Calculated properties

According to PBEsol, ordered In0.5Al0.5P0.5Sb0.5 (R3m) (+1.2% biaxial strain parallel to (0001)) has a lattice parameter a of 4.264 Å, a c lattice constant of 20.94 Å, a ρ of 4.451 g/cm³, an average nearest-neighbor distance ⟨d_NN⟩ of 2.568 Å, a shortest In nearest-neighbour distance of 2.550 Å and a distance from In to its farthest first-shell neighbor of 2.728 Å.
In the lab, unstrained Sr3V2O8 (R-3m) shows a = 5.619, c = 20.105 Å (powder, 295 K, combined X-ray and neutron Rietveld refinement). According to PBEsol, strontium orthovanadate (Sr3V2O8) (R-3m) (uniaxial [0001] strain of +1.2%) has a lattice parameter a of 5.557 Å, a c lattice constant of 20.29 Å, a ρ of 4.524 g/cm³, an average nearest-neighbor distance ⟨d_NN⟩ of 1.889 Å, a shortest V nearest-neighbour distance of 1.701 Å and a distance from V to its farthest first-shell neighbor of 1.716 Å.
According to PBE, ErZr2V3B5 (P63/mmc) has a lattice parameter a of 3.622 Å and a c lattice constant of 27.41 Å.
In experiments on LaSi (Pnma), a = 8.38, b = 3.99, c = 6.02 Å (diffraction, on the paper's own axes). In experiments on LaSi (Pnma) at ambient pressure, the density is 5.43 g/cm³ (X-ray). According to PBEsol, FeB-type LaSi (Pnma) (at 4 GPa) has a lattice parameter a of 8.220 Å, a b-axis lattice constant of 3.891 Å, a c lattice constant of 5.894 Å, a ρ of 5.884 g/cm³, an average nearest-neighbor distance ⟨d_NN⟩ of 2.757 Å and a shortest La nearest-neighbour distance of 3.064 Å.